Computed values

| Compound | Symmetry | System | Functional | Mean atomic volume [Å3/atom] | measured |
|---|---|---|---|---|---|
| zinc rhodate | Fd-3m, #227 | - | CHGNet 0.3.0 (machine-learned potential) | 11.6 | volume = 11.12 Å³/atom (diffraction) |
| cubic potassium metaniobate | - | -1.6% uniaxial strain along [111] | rev-vdW-DF2 | 12.9 | unstrained KNbO3 (P4mm): volume = 12.98 Å³/atom (diffraction) |